Q: What does LDA (VWN) give for a sheet of Pb3CSe [P3m1] (2 layers)?
A: The N(E) within ~0.2 eV of EF is 0.420 states/eV per atom.

Q: What does r²SCAN+rVV10 give for a sheet of Hf3SnSe2S6 [C2/m] (2 layers)?
A: The electron affinity (EA) is 6.3 eV.

Q: What does LDA give for orthorhombic Hf₄Tl₂Sn [Cmmm]?
A: The N(E) within ~0.4 eV of EF is 0.444 states/eV per atom.

Task: estimate the PET-OMAD-S (machine-learned potential) result for the (010) surface of Ba2Si3Ge [Imm2] (7.1 Å film).
Answer: specific surface energy 0.7 J m⁻²

Task: estimate the LDA result for an atomically thin sheet of hexagonal NbSe₂ [P6₃/mmc] (2 layers).
Answer: N(E) within ~0.2 eV of EF 0.895 states/eV per atom

Q: What does GGA-PBEsol give for monoclinic InGaAs₂ [Cm]?
A: The calculated E_gap is 0.0 eV.
In the lab, Ga0.5In0.5As (alloy, F-43m) shows a band gap of 0.75 eV.

Task: estimate the PBE+D3(BJ) result for Sb_Sn in trigonal HfSnSe₄ [P3̄m1] (1 in 4) (remark: doubtful: the moment doesn't fit the electron count, so bands are partly filled on this k-mesh).
Answer: total magnetization of the cell 0.698 Bohr magnetons and largest local magnetic moment (spin contribution) 0.076 Bohr magnetons

Q: What does GGA-PBEsol give for cubic VCoSi [F4̄3m]?
A: The GH is 112.9 GPa, the modulus of elasticity (Hill average) is 287.1 GPa, the elastic stiffness constant C11 is 349.4 GPa and the elastic stiffness constant C12 is 139.6 GPa.

Q: What does LDA give for hexagonal Y₅Pb₃ [P6₃/mcm]?
A: The N(E) within ~0.4 eV of EF is 0.683 states/eV per atom.

Task: estimate the LDA result for neutral Vac_Al in MgAl₂O₄ spinel [Fd3̄m] (28-atom cell).
Answer: largest local magnetic moment (spin contribution) 0.385 Bohr magnetons

Task: estimate the GGA-PBEsol result for a Te-I(101̄1) slab (16.0 Å film).
Answer: workfunction 4.5 eV
In experiments on Te (P3121), the work function is 4.95 eV.

Task: estimate the r²SCAN result for a h-MgO(0001) slab (10.6 Å film).
Answer: ionization energy 5.8 eV
As measured, MgO (Fm-3m) has an ionisation energy of 9.1 eV (UPS).

Task: estimate the PW91 result for neutral Vac_O (next to 2 Mg and 4 Zn) in cubic MgZn₃O₄ [Pm3̄m] (32-atom cell, from the pure elements) (remark: doubtful: it includes the strain energy of another functional's geometry).
Answer: E_f 4.6 eV

Task: estimate the GGA-PBEsol result for monoclinic VCo₄Ni₃Si₄ [Pm].
Answer: a 4.921 Å, b 3.650 Å, c-axis lattice parameter 7.174 Å and lattice angle β of the conventional cell 93.61 °

Q: What does PET-OMAD-S (machine-learned potential) give for neutral W_Mo in trigonal W₂Mo [P3̄m1] (27-atom cell, Mo-rich)?
A: The E_f is 0.0 eV.

Q: What does PBE0 give for orthorhombic CdHg₅Zn₂S₄Se₄ [Amm2] (remark: doubtful: it includes the strain energy of another functional's geometry)?
A: The mixing energy relative to Cd₃ZnS₂Se₂ and Hg₃ZnS₂Se₂ in the Pmm2 structure is -7.273 meV atom⁻¹.